Formula	Space group	System	Functional	Remark	Calculated energy gap [eV]	measured
cubic CdGa4O8Zn	F-43m	-	PBE0	-	4.44	-
rhombohedral AlN5Sc3Y	R3m	-	r2SCANh	-	1.09	-
tetragonal LuO4Ta	P-4m2	-	HSE06	-	3.86	-
ZrGeSi2O8	C2	-4.5% biaxial strain in the (100) plane, other dimensions held	HSE06@PBE	-	6.29	-
mohite (Cu2S3Sn)	-	-2.4% biaxial strain parallel to (001)	r2SCAN	doubtful: the gap is so narrow that the bands may be crossed or inverted	0.03	-
tetragonal NbO6Pb2W	P4/mmm	at a pressure of 8 GPa	LDA	-	0.00	-
Cd3Zn2O5	I4/mmm	-	LDA	-	0.00	Cd0.6Zn0.4O (alloy, Fm-3m): optical gap 3.0 eV (film, Transmission and reflection)
tetragonal AlB3P4	P-4m2	-	HSE06	-	1.13	-
HfWO5	Pmma	-	revPBE	-	0.15	-
rhombohedral MnO3Zr	R-3	-1.6% uniaxial deformation along [1-100]	PBE	-	1.97	-
hexagonal AlBN2	P-6m2	-	HSE06@PBE	-	3.78	-
zinc-blende GeC	F-43m	-2% biaxial strain in the (001) plane	HSE06@PBE	-	2.20	-
monoclinic B5InN5P	Cm	-	PBE+D3(BJ)	-	0.00	-
GeP	-	two-dimensional (2D) nanosheet	HSE06	-	2.38	-
orthorhombic Mo2S8TiW	Pmm2	-	rev-vdW-DF2	-	0.00	-
rhombohedral ordered FeSn0.25Si0.75	R3	+1% uniaxial deformation along [0001]	PBE	-	0.00	-